ordered Hg0.8Zn0.2S (I-4m2, no. 119), on the lattice of Cd4ZnS5
functional: PBE0
calculated smallest direct gap: 1.447 eV

SnTiS4 (P3m1, no. 156)
functional: r2SCAN+D3(BJ)
remark: without LO-TO splitting
highest zone-center phonon: 381 cm-1

BiSrK (P4/nmm, no. 129)
functional: r2SCAN+D4
volume: 45.6 Å³/atom

BaPdSiGe2 (I4mm), +2% biaxial strain in the (100) plane
functional: DFT-PBEsol
density of states within about 0.2 eV of the Fermi level: 0.376 states/eV per atom
energy relative to the unstrained cell: 6.641 meV/atom
mean in-plane stress, positive in tension: 2.450 GPa

RuZrS (F-43m, no. 216)
functional: PET-OMat-S (machine-learned potential)
shear modulus (Hill average): 63.57 GPa
Young's modulus (Hill average): 164.6 GPa
elastic constant C11: 201.8 GPa
elastic constant C12: 99.51 GPa
elastic constant C44: 73.52 GPa
Poisson's ratio (Hill average): 0.295

D019 InNi3, -0.8% uniaxial strain along [1-100]
functional: HISS
remark: doubtful: the cell isn't fully relaxed
calculated band gap: 0.00 eV
measured: unstrained InNi3 (P63/mmc): band gap 0 eV (a metal, no gap)

Cd2MgSSe2 (Immm, no. 71)
functional: DD-RSH-CAM+SOC
calculated band gap: 1.37 eV

Cu2AgAu3 (P4/mmm, no. 123)
functional: PET-OMAD-S (machine-learned potential)
lowest optical phonon at the zone centre (negative if imaginary): 49.96 cm⁻¹

PdCaSr2Ba (P4/mmm, no. 123)
functional: AM05
lowest optical phonon at the zone centre (negative if imaginary): 37.09 cm⁻¹

RbKPb2S3 (Cm)
functional: HISS
calculated band gap: 2.07 eV

Mn2ScSi2 (I4/mmm, no. 139)
functional: DFT-PBEsol
remark: without LO-TO splitting
highest zone-center phonon: 478 cm-1

ordered Ga0.75Al0.25As0.5Sb0.5 (Pmm2, no. 25)
functional: DFT (LDA)
remark: doubtful: it includes the strain energy of another functional's geometry
formation energy: -0.21 eV/atom

WCdBa2O6 (I4/m, no. 87)
functional: MS-PBEl
volume: 15.0 Å³/atom

HgAg2SiS2Se2 (Fmm2, no. 42)
functional: r2SCAN+SOC
volume: 24.0 Å³/atom

Ga2SrH2 (P-3m1, no. 164)
functional: DFT-PBEsol
lattice constant a: 4.352 Å
lattice constant c: 4.576 Å
density: 5.068 g/cm³
mean distance to the nearest neighbour: 1.865 Å
measured: a = 4.393, c = 4.699 Å

ordered Hf0.75Ti0.25RhAs (P-43m, no. 215)
functional: PET-OMAD-S (machine-learned potential)
bulk modulus: 163 GPa

PtTa4 (Fmmm, no. 69)
functional: DFT-PBEsol
elastic Debye temperature: 222.5 K

4H-Ag (P63/mmc), -2.4% uniaxial strain along [11-20]
functional: GFN1-xTB (tight binding)
lowest optical phonon at the zone centre (negative if imaginary): 42.81 cm⁻¹

K3VSe4 (I-43m)
functional: DFT-r2SCAN
electron effective mass: 1.14 m_e

Sn2ZnBeN4 (I-4, no. 82)
functional: PET-MAD-S 1.6+D3(BJ) (machine-learned potential)
elastic constant C44: 122.7 GPa
Poisson's ratio (Hill average): 0.277
longitudinal speed of sound in a polycrystal: 6.550 km/s
transverse speed of sound in a polycrystal: 3.635 km/s
elastic Debye temperature: 525.6 K

Nb6InBi (Pm-3)
functional: MACE-MPA-0 (machine-learned potential)
remark: without LO-TO splitting
highest zone-center phonon: 187 cm-1

Ga2CuHf (P4/mmm, no. 123), on the lattice of TaCuGa2
functional: DFT-r2SCAN
mean distance to the nearest neighbour: 2.724 Å
mean distance from the Hf site to its 12 nearest neighbours: 2.742 Å

KAs4O6Cl (P6/mmm)
functional: DFT-r2SCAN
lowest optical phonon at the zone centre (negative if imaginary): 24.75 cm⁻¹

VNO (I41md, no. 109)
functional: optB88-vdW
electron effective mass: 0.43 m_e

AlLaPAs (R3m, no. 160)
functional: MS1
volume: 29.3 Å³/atom

Al2AgBa (R-3m, no. 166)
functional: DFT-PBEsol
lowest optical phonon at the zone centre (negative if imaginary): 69.33 cm⁻¹
resistivity from phonons at 300 K (in the basal plane): 28.32 μΩ cm
resistivity from phonons at 300 K (along c): 79.79 μΩ cm
electron-phonon coupling constant λ: 0.650
electrons' mean free path at 300 K: 5.030 nm

SnMgSiO5 (Cc, no. 9)
functional: DFT-HSE06
calculated band gap: 5.09 eV

GaBrI2 (P-1, no. 2)
functional: r2SCAN+D3(BJ)
remark: without LO-TO splitting
highest zone-center phonon: 297 cm-1

Ni2TaZr3 (Fmm2, no. 42)
functional: DFT-PBEsol
volume: 16.9 Å³/atom

CaMgHfZrN4 (P2/m)
functional: DFT-r2SCAN
remark: doubtful
electron effective mass: 0.33 m_e

HfNiCuIn (F-43m), -2% biaxial strain in the (001) plane
functional: HISS+SOC
volume: 15.3 Å³/atom

ordered Ta0.8Nb0.2 (R-3m, no. 166)
functional: DFT-HSE06
formation energy: -0.01 eV/atom